Computed values

formula  space group  system  expt.  theory  V/N [Å3/atom]
cadmium chloride (CdCl2)  No. 225  -  CdCl2 (R-3m): volume 24.94 Å³/atom (diffraction)  PET-OMAD-S+D3(BJ) (machine-learned potential)  21.8
HgPbS2  No. 156  -  -  PET-OMat-S (machine-learned potential)  31.4
cubic perovskite SRO  -  under 5 GPa pressure  SrRuO3 (Pnma) at ambient pressure: volume 12.08 Å³/atom (diffraction)  GGA-PBE  12.1
Ti2ZrHfGe4Si4  No. 21  uniaxial strain ε = -0.75% along [010]  -  CHGNet 0.3.0 (machine-learned potential)  16.5